First-principles data

YBiO$_{3}$ (space group #161)
functional: HSE06
calculated E$_{g}$ (direct): 4.46 eV
observed: YBiO3 (defective fluorite-type cubic, Fm-3m): smallest direct gap = 3.6 eV (film, spectroscopic ellipsometry and optical transmission)

cubic perovskite AgMgF$_{3}$
functional: HSE06
calculated E$_{g}$ (direct): 4.93 eV
calculated E$_{g}$ (with SOC): 4.06 eV

MgSO4 (space group Pnma)
functional: HSE06
calculated E$_{g}$ (direct): 7.89 eV

SrZn$_{2}$N$_{2}$ (space group #164)
functional: r2SCANh
calculated E$_{g}$ (direct): 1.60 eV
calculated E$_{g}$ (with SOC): 1.60 eV
ρ: 6.13 g/cm^3
formation energy with respect to competing phases: -15 meV atom⁻¹
observed: band gap = 1.6 eV (powder)